First-principles data

Calculations on NaRuF₆ (sodium ruthenium fluoride) [P312] with HSE06 yield a lowest optical phonon at the zone centre (negative if imaginary) of 73.10 cm⁻¹.

With SevenNet-l3i5 (machine-learned potential), we obtain for Ca₆Sn₂O (calcium tin oxide) [Fm3̄m] a lowest optical phonon at the zone centre (negative if imaginary) of -30.64 cm⁻¹.

Calculations on Ge₆SiC [P3m1] (biaxially strained by +0.75% in the (0001) plane) with r2SCAN yield a lowest optical phonon at the zone centre (negative if imaginary) of 56.52 cm⁻¹.

With PBEsol, we obtain for TeO3 [R-3c] (-0.8% biaxial strain in the (10-10) plane) a lowest optical phonon at the zone centre (negative if imaginary) of 198.2 cm⁻¹, a mean electronic relative permittivity of 5.286 and a long-wavelength refractive index (mean over directions) of 2.299.

Calculations on AgCuTl₂S₄ (silver copper thallium sulfide) [I4̄2m] with PBEsol yield a lowest optical phonon at the zone centre (negative if imaginary) of 42.82 cm⁻¹.

Calculations on CaYCdAg [F-43m] with MACE-MPA-0 (machine-learned potential) yield a lowest optical phonon at the zone centre (negative if imaginary) of 61.89 cm⁻¹.

With r2SCAN, we obtain for GeO₂ [Pna2₁] a lowest optical phonon at the zone centre (negative if imaginary) of 87.64 cm⁻¹, a mean electronic relative permittivity of 2.687 and a long-wavelength refractive index (mean over directions) of 1.639. As measured, GeO2 (P42/mnm) has an electronic permittivity of 4.1 (in the basal plane). As measured, GeO2 (amorphous) has a refractive index of 1.607 (at 589 nm).

Calculations on ordered Mg₀.₄Zn₀.₆S₀.₄Se₀.₆ [R3m] with PBEsol yield a lowest optical phonon at the zone centre (negative if imaginary) of 35.55 cm⁻¹.